Computed values

We ran r2SCAN on TiNi₂In [Fm-3m] and found that its enthalpy of formation is -0.37 eV atom⁻¹. In experiments on TiNi2In (Fm-3m), the formation enthalpy is -114 kJ/mol (298 K, direct reaction calorimetry).